Simulation summary

r2SCAN meta-GGA run on cubic Li₂BeH₄ (Fd3̄m) finished: volume per atom = 7.4 A^3/atom; vs measured: Li2BeH4 (P21/c): volume = 8.76 Å³/atom (293 K, diffraction)
DFT (PBE) run on cubic TiRu₂Be (Fm3̄m) finished: volume per atom = 12.9 A^3/atom
r2SCAN meta-GGA run on KLiSO4 (P63) finished: volume per atom = 14.1 A^3/atom; vs measured: volume = 14.12 Å³/atom (diffraction)
r2SCAN meta-GGA run on zinc-blende BePo (F-43m) finished: volume per atom = 25.3 A^3/atom
r2SCAN meta-GGA run on KNaB10C2 (P4/nmm) finished: volume per atom = 9.8 A^3/atom
r²SCAN+rVV10 run on Ba2SrI6 (Immm) finished: volume per atom = 45.2 A^3/atom
r2SCAN meta-GGA run on LiInTiS4 (Imma) finished: volume per atom = 20.5 A^3/atom
r²SCAN+rVV10 run on tetragonal K₄Ba₂Bi₂O (I4/mmm) finished: volume per atom = 33.7 A^3/atom
r2SCAN meta-GGA run on orthorhombic BaCdTe₂ (Pnma) finished: volume per atom = 37.8 A^3/atom
r2SCAN meta-GGA run on tetragonal LaSbTe (P4/nmm) finished: volume per atom = 31.6 A^3/atom
HSE06 hybrid DFT run on orthorhombic Zn₂AlSbSe₂ (Imm2) finished: volume per atom = 25.2 A^3/atom
r2SCAN meta-GGA run on monoclinic NaHg₂ScO₄ (P2/m) finished: volume per atom = 14.8 A^3/atom
r2SCAN meta-GGA run on hexagonal LaIrSn (P6̄2m) finished: volume per atom = 23.1 A^3/atom
r2SCAN meta-GGA run on monoclinic ThB₂P₂O₁₀ (Cc) finished: volume per atom = 14.8 A^3/atom
r2SCAN meta-GGA run on tetragonal ScP₂O₆F (I4̄2d) finished: volume per atom = 13.5 A^3/atom
HSE06+D3 run on rhombohedral NaInS₂ (R3̄m) finished: volume per atom = 19.8 A^3/atom; vs measured: volume = 20.76 Å³/atom (diffraction)
r²SCAN+rVV10 run on trigonal Rb₂ThCl₆ (P3̄m1) finished: volume per atom = 30.7 A^3/atom
PBE0 run on rutile MgF2 (P42/mnm) finished: volume per atom = 11.0 A^3/atom; vs measured: volume = 10.73 Å³/atom (diffraction)
r²SCAN+rVV10 run on orthorhombic NaCu₄As (Cmcm) finished: volume per atom = 15.0 A^3/atom
r²SCAN+rVV10 run on orthorhombic ordered Cd₀.₇₅Zn₀.₂₅Te (Pmn2₁) finished: volume per atom = 32.9 A^3/atom
r²SCAN+rVV10 run on UIr3B2 (P6/mmm) finished: volume per atom = 13.4 A^3/atom; vs measured: volume = 13.24 Å³/atom (diffraction)
r²SCAN+rVV10 run on orthorhombic NiCrO₄ (Cmcm) finished: volume per atom = 11.1 A^3/atom; vs measured: volume = 11.51 Å³/atom (diffraction)
DFT (PBEsol) run on cubic HoAgZn₂ (Fm3̄m) finished: volume per atom = 17.5 A^3/atom
r2SCAN meta-GGA run on tetragonal Y₂Sc₄TlPbC₂ (I4/mmm) finished: volume per atom = 20.4 A^3/atom